{"formula": "monoclinic Ag2As2S3Te3", "sg": "Cm, #8", "case": "+0.5% biaxial strain in the (001) plane", "xc": "DFT-PBEsol", "density of states within about 0.2 eV of the Fermi level [states/eV per atom]": 0.347}
{"formula": "monoclinic NiCo2FeB4", "sg": "Pm, #6", "xc": "PET-OMat-S (machine-learned potential)", "volume [Å³ per atom]": 7.8}
{"formula": "monoclinic Sn3Ni3Sb", "sg": "Cm, #8", "case": "+1.5% biaxial strain in the (100) plane", "xc": "DFT-r2SCAN", "density of states within about 0.2 eV of the Fermi level [states/eV per atom]": 0.424}
{"formula": "rhombohedral CoPtSi4", "sg": "R-3m, #166", "xc": "SevenNet-l3i5 (machine-learned potential)", "formation energy [eV per atom]": -0.49}
{"formula": "rhombohedral Ti4C3N", "sg": "R-3m, #166", "xc": "DFT-PBE", "volume [Å³ per atom]": 10.0}
{"formula": "trigonal ZnCdSeTe", "sg": "P3m1, #156", "xc": "DFT-PBE", "remark": "without LO-TO splitting", "highest zone-center phonon frequency [cm⁻¹]": 194}
{"formula": "orthorhombic GaInAsSb", "sg": "Pmm2, #25", "case": "-0.75% biaxial strain in the (001) plane", "xc": "DFT-PBEsol", "remark": "without LO-TO splitting", "highest zone-center phonon frequency [cm⁻¹]": 230}
{"formula": "rhombohedral MoZrC2", "sg": "R-3m, #166", "case": "at 9 GPa", "xc": "DFT-PBE", "volume [Å³ per atom]": 11.2}
{"formula": "sinoite (Si2N2O)", "case": "-3% biaxial strain in the (010) plane", "xc": "PBEsol+D3", "calculated smallest direct gap [eV]": 5.623}
{"formula": "trigonal Zn3CdS3Te", "sg": "P3m1, #156", "xc": "DFT-PBEsol", "formation energy [eV per atom]": -0.60}
{"formula": "VWS4", "case": "ultrathin sheet, +2.4% biaxial strain in its plane", "xc": "PBE+SOC", "work function [eV]": 5.92}
{"formula": "trigonal MgPb2Br6", "sg": "P-3m1, #164", "xc": "HSE06@PBE", "calculated band gap [eV]": 3.66}
{"formula": "trigonal NbZr3Hf2N6", "sg": "P3m1, #156", "xc": "PET-OMAD-S (machine-learned potential)", "shear modulus (Hill average) [GPa]": 144.2, "Young's modulus (Hill average) [GPa]": 361.6, "elastic constant C11 [GPa]": 446.4, "elastic constant C12 [GPa]": 154.2, "elastic constant C13 [GPa]": 136.8, "elastic constant C33 [GPa]": 456.6}
{"formula": "orthorhombic RuFeP", "sg": "Amm2, #38", "xc": "DFT-PBE", "density [g/cm³]": 8.310, "mean distance to the nearest neighbour [Å]": 2.297, "lattice constant a [Å]": 3.590, "lattice constant b [Å]": 10.45, "lattice constant c [Å]": 6.005, "mean distance from the Ru site to its first shell of neighbours [Å]": 2.646}
{"formula": "trigonal Te", "xc": "PET-OMat-S (machine-learned potential)", "remark": "doubtful: it relaxed to a cell whose proportions differ from the given one's by over 8%", "volume [Å³ per atom]": 35.2, "lab value": "volume 33.77 Å³/atom (diffraction)"}
{"formula": "Ni", "case": "no spin", "xc": "DFT (LDA)", "remark": "doubtful: it includes the strain energy of another functional's geometry", "energy relative to the ferromagnetic start [meV per Ni atom]": 42.40}
{"formula": "cubic BiNiSc", "sg": "F-43m, #216", "case": "on the lattice of ScNiSb", "xc": "mBJ", "net magnetic moment [μB per atom]": 0.00}
{"formula": "TiW2MoS8", "sg": "P3m1", "case": "-1.5% uniaxial strain along [11-20]", "xc": "PBE+D3(BJ)", "volume [Å³ per atom]": 17.4}
{"formula": "monoclinic Al6S7", "sg": "P21/m, #11", "xc": "HSE06@PBE", "calculated smallest direct gap [eV]": 0.646}
{"formula": "orthorhombic perovskite TaNaO3", "sg": "Pnma, #62", "case": "at 2 GPa", "xc": "PET-OMAD-S+D3(BJ) (machine-learned potential)", "volume [Å³ per atom]": 11.3, "lab value": "TaNaO3 (Pnma) at ambient pressure: volume 11.74 Å³/atom (diffraction)"}
{"formula": "KLaTi2O6", "sg": "P4/mmm", "xc": "AM05", "calculated band gap [eV]": 1.79}
{"formula": "monoclinic AlGa2P3", "sg": "Cc, #9", "case": "+1.5% uniaxial strain along [001]", "xc": "SevenNet-0 (machine-learned potential)", "energy relative to the unstrained cell [meV/atom]": 1.215, "uniaxial stress, positive in tension [GPa]": 1.266}
{"formula": "MgSiN2", "sg": "R3m", "case": "on the lattice of MgGeN2", "xc": "PET-OMAD-S+D3(BJ) (machine-learned potential)", "remark": "without LO-TO splitting", "highest zone-center phonon frequency [cm⁻¹]": 980, "lab value": "unstrained MgSiN2 (wurtzite-derived orthorhombic, Pna21): highest zone-centre phonon 1026 cm⁻¹ (powder, Raman)"}
{"formula": "hexagonal GaB5N3P3", "sg": "P-6m2, #187", "case": "at 1 GPa", "xc": "HSE06@PBE", "calculated smallest direct gap [eV]": 0.941}
{"formula": "HfZrMn4", "sg": "P63mc", "case": "spins ferromagnetic", "xc": "DFT-PBE", "remark": "doubtful", "net magnetic moment [μB per atom]": 0.44}
{"formula": "AlBAs2", "sg": "P-6m2", "xc": "DFT (LDA)", "density of states within about 0.2 eV of the Fermi level [states/eV per atom]": 0.072}
{"formula": "trigonal Sn2Hg4S5Te", "sg": "P3m1, #156", "case": "at 1 GPa", "xc": "DFT (LDA)", "density of states within about 0.4 eV of the Fermi level [states/eV per atom]": 0.230}
{"formula": "monoclinic Al5Cu3", "sg": "Pm, #6", "case": "+1% uniaxial strain along [100]", "xc": "DFT-PBE", "density of states within about 0.2 eV of the Fermi level [states/eV per atom]": 0.307, "uniaxial stress, positive in tension [GPa]": 1.212}
{"formula": "orthorhombic ZrHf3N4", "sg": "Cmmm, #65", "xc": "MACE-MPA-0 (machine-learned potential)", "volume [Å³ per atom]": 11.8}
{"formula": "MgSiNSb", "sg": "P3m1", "case": "+2% uniaxial strain along [0001], other dimensions held", "xc": "RPBE", "remark": "doubtful: the gap is so narrow that the bands may be crossed or inverted", "calculated band gap [eV]": 0.11}
{"formula": "hexagonal GaInO3", "xc": "PBE0", "calculated band gap [eV]": 3.96, "lab value": "GaInO3 (β-Ga2O3 type, C2/m): band gap 3.3 eV (approximate)"}
{"formula": "RuNi3CuAl5", "sg": "P4mm", "xc": "DFT-r2SCAN", "density of states within about 0.2 eV of the Fermi level [states/eV per atom]": 0.305}